{"formula": "KNiP", "sg": "P4/nmm", "xc": "r2SCAN+rVV10", "calculated band gap Eg [eV]": 0.00}
{"formula": "Tl2Hg3S4", "sg": "C2/c", "xc": "DD-r2SCANH with spin-orbit coupling", "calculated band gap Eg [eV]": 2.44, "measured": "optical gap = 2.05 eV (at an unstated temperature)"}
{"formula": "NaMn2PO", "sg": "P4mm", "xc": "HSE06 hybrid DFT", "calculated band gap Eg [eV]": 0.82}
{"formula": "Cs2ScInF6", "sg": "Fm-3m", "xc": "HSE06 hybrid DFT", "calculated band gap Eg [eV]": 5.03}